DFT results

PtIr2Zr [Cmmm] by DFT (r2SCAN) -> lattice constant a 5.652 Å, lattice constant b 5.654 Å, lattice constant c 3.921 Å, density 17.78 g/cm³, mean distance to the nearest neighbour 2.800 Å, mean distance from Zr to its 12 nearest neighbours 2.809 Å
AlBiO3 [Cm] by hybrid DFT (HSE06) -> lattice constant a 5.154 Å, lattice constant b 5.133 Å, lattice constant c 4.523 Å, density 7.888 g/cm³, mean distance to the nearest neighbour 1.901 Å, mean distance from Al to its 5 nearest neighbours 1.865 Å [measured: AlBiO3 (perovskite, R3c): density 8.201 g/cm³ (from unit-cell volume)]
BrCl [Cmcm], -0.5% biaxial strain in the (100) plane by HSE06+D3 -> lattice constant a 6.986 Å, lattice constant b 4.899 Å, lattice constant c 7.605 Å, density 2.944 g/cm³, mean distance to the nearest neighbour 2.371 Å, shortest distance from Cl to its first shell of neighbours 2.371 Å
L12 Ni3Sn [Pm-3m] by DFT (r2SCAN) -> lattice constant a 3.688 Å, density 9.757 g/cm³, mean distance to the nearest neighbour 2.608 Å, shortest distance from Ni to its first shell of neighbours 2.608 Å, longest distance from Ni to its first shell of neighbours 2.608 Å [measured: a = 3.735 Å (diffraction)]
SnMgNa2Se4 [I-4], at 0.5 GPa by DFT (r2SCAN) -> lattice constant a 6.850 Å, lattice constant c 9.756 Å, density 3.663 g/cm³, mean distance to the nearest neighbour 2.627 Å, shortest distance from Sn to its first shell of neighbours 2.531 Å, longest distance from Sn to its first shell of neighbours 2.531 Å
tetragonal diplatinum silicide by DFT (r2SCAN) -> lattice constant a 3.942 Å, lattice constant c 5.964 Å, density 14.99 g/cm³, mean distance to the nearest neighbour 2.472 Å, shortest distance from Si to its first shell of neighbours 2.472 Å, longest distance from Si to its first shell of neighbours 2.472 Å [measured: a = 3.93, c = 5.92 Å (ZrH2 type), density 16.268 g/cm³ (X-ray)]
TiPt2Se6 [P-3m1], at 8 GPa by r2SCAN+D3(BJ) -> lattice constant a 3.617 Å, lattice constant c 15.03 Å, density 8.893 g/cm³, mean distance to the nearest neighbour 2.493 Å, shortest distance from Se to its first shell of neighbours 2.465 Å, longest distance from Se to its first shell of neighbours 2.543 Å
tungsten diarsenide [C2/m], +1% uniaxial strain along [010] by DFT (r2SCAN) -> lattice constant a 9.060 Å, lattice constant b 3.382 Å, lattice constant c 7.695 Å, density 10.80 g/cm³, mean distance to the nearest neighbour 2.545 Å, shortest distance from W to its first shell of neighbours 2.582 Å [measured: WAs2 (C2/m): a = 9.085, b = 3.318, c = 7.69 Å (powder, X-ray diffraction, on the paper's own axes)]
CaGeO3 perovskite [Pnma] by DFT (r2SCAN) -> lattice constant a 5.286 Å, lattice constant b 7.448 Å, lattice constant c 5.261 Å, density 5.154 g/cm³, mean distance to the nearest neighbour 1.984 Å, shortest distance from O to its first shell of neighbours 1.897 Å [measured: a = 5.261, b = 5.27, c = 7.447 Å (orthorhombic GdFeO3-type perovskite, single crystal, 300 K, Pbnm setting, single-crystal X-ray diffraction, on the paper's own axes), density 5.17 g/cm³ (perovskite)]
InLaS2 [R3m] by hybrid DFT (HSE06) -> lattice constant a 4.248 Å, lattice constant c 22.62 Å, density 4.477 g/cm³, mean distance to the nearest neighbour 2.939 Å
MnCuYGe2 [I-4m2], -0.75% uniaxial strain along [110] by DFT (r2SCAN) -> lattice constant a 4.042 Å, lattice constant c 10.64 Å, density 6.738 g/cm³, mean distance to the nearest neighbour 2.595 Å, shortest distance from Y to its first shell of neighbours 3.104 Å, longest distance from Y to its first shell of neighbours 3.341 Å
Sn2VTiO8 [Immm] by DFT (r2SCAN) -> lattice constant a 6.172 Å, lattice constant b 6.547 Å, lattice constant c 6.587 Å, density 5.792 g/cm³, mean distance to the nearest neighbour 1.960 Å
Sr3Al2O6 [I4/mmm], -0.8% biaxial strain in the (001) plane by DFT (r2SCAN) -> lattice constant a 3.721 Å, lattice constant c 20.30 Å, density 4.878 g/cm³, mean distance to the nearest neighbour 2.035 Å, shortest distance from O to its first shell of neighbours 1.802 Å, longest distance from O to its first shell of neighbours 1.897 Å
KGaSnS4 [I-4] by DFT (r2SCAN) -> lattice constant a 6.774 Å, lattice constant c 8.679 Å, density 2.967 g/cm³, mean distance to the nearest neighbour 2.426 Å [measured: KGaSnS4 (cubic, Pa-3): density 3.19 g/cm³ (X-ray density)]
AgFrF5 [C2/m] by DFT (r2SCAN) -> lattice constant a 11.23 Å, lattice constant b 4.216 Å, lattice constant c 7.014 Å, density 5.438 g/cm³, mean distance to the nearest neighbour 2.132 Å, β of the conventional cell 128.4 °
SrBa2As2 [P-3m1] by hybrid DFT (HSE06) -> lattice constant a 5.453 Å, lattice constant c 7.088 Å, density 4.658 g/cm³, mean distance to the nearest neighbour 3.273 Å, shortest distance from As to its first shell of neighbours 3.223 Å, longest distance from As to its first shell of neighbours 3.617 Å